formula; space group; case; observed; functional; ionisation energy [eV]
N2SnZn(11-20) surface; R3m; t_film = 6.8 Å; -; DFT-PBE; 5.2
Ge-I(111) surface; -; d_slab = 6.7 Å, hydrogen termination; -; HSE03; 4.9
O4SiTi(100) surface; Cmmm; t_film = 12.5 Å; -; PBEsol+U; 7.7
GeS(11-20) surface; R3m; t_film = 7.5 Å; GeS (orthorhombic (GeS-type, Pnma)): ionisation energy = 5.7 eV (photoemission); HSEsol; 5.2